DFT results

Task: estimate the DFT-PBE result for NbReSi4 (#12) (+1.6% biaxial strain in the (001) plane).
Answer: electronic density of states near the Fermi level (within about 0.2 eV) 0.208 states/eV per atom, strain energy per atom 9.465 meV/atom and ⟨σ_∥⟩ (tension positive) 6.755 GPa

Task: estimate the DFT-PBE result for a sheet of ReSTe.
Answer: electronic density of states near the Fermi level (within about 0.2 eV) 0.754 states/eV per atom

Task: estimate the DFT-PBE result for TaNbN (#8).
Answer: electronic density of states near the Fermi level (within about 0.2 eV) 0.363 states/eV per atom

Q: What does DFT-PBE give for a sheet of FeBrCl?
A: The electronic density of states near the Fermi level (within about 0.2 eV) is 0.916 states/eV per atom, the spin polarisation near the Fermi level is -100 % and the largest single-site spin moment (m_max) is 3.590 μB.

Task: estimate the DFT (LDA) result for Nb5CN4 (#166).
Answer: electronic density of states near the Fermi level (within about 0.2 eV) 0.425 states/eV per atom

Task: estimate the DFT (r2SCAN) result for titanium monosulfide (#187) (remark: doubtful).
Answer: electronic density of states near the Fermi level (within about 0.2 eV) 0.157 states/eV per atom

Task: estimate the DFT-PBE result for TiWO5 (#38) (+2.4% biaxial strain in the (010) plane, other dimensions held) (remark: doubtful).
Answer: electronic density of states near the Fermi level (within about 0.2 eV) 0.081 states/eV per atom

Task: estimate the SCAN result for LiTi3Se6 (#164) (+2.4% biaxial strain in the (0001) plane, other dimensions held).
Answer: electronic density of states near the Fermi level (within about 0.2 eV) 0.451 states/eV per atom

Task: estimate the WC result for A15 trichromium silicide.
Answer: electronic density of states near the Fermi level (within about 0.2 eV) 0.676 states/eV per atom

Task: estimate the DFT-PBE result for LiRuZn2 (#225).
Answer: electronic density of states near the Fermi level (within about 0.2 eV) 0.465 states/eV per atom, mean Fermi speed 5.042 10⁵ m/s, Voigt–Reuss–Hill shear modulus 38.26 GPa, Hill-averaged Young's modulus 102.7 GPa, second-order elastic constant C11 126.0 GPa and second-order elastic constant C12 99.20 GPa

Task: estimate the DFT-PBEsol result for rock-salt HfN (Fm-3m).
Answer: electronic density of states near the Fermi level (within about 0.2 eV) 0.300 states/eV per atom, mean Fermi speed 11.01 10⁵ m/s, Voigt–Reuss–Hill shear modulus 171.2 GPa, Hill-averaged Young's modulus 429.6 GPa, second-order elastic constant C11 650.3 GPa and second-order elastic constant C12 112.7 GPa
As measured, it has a shear modulus of 141 GPa (isotropic average), a Young's modulus of 498 GPa (rock salt, orientation average from single-crystal elastic constants), a C11 of 679 GPa (rock salt) and a C12 of 119 GPa (295 K, neutron scattering).

Task: estimate the PBE+SOC result for La2AlAs3 (#187).
Answer: electronic density of states near the Fermi level (within about 0.2 eV) 0.492 states/eV per atom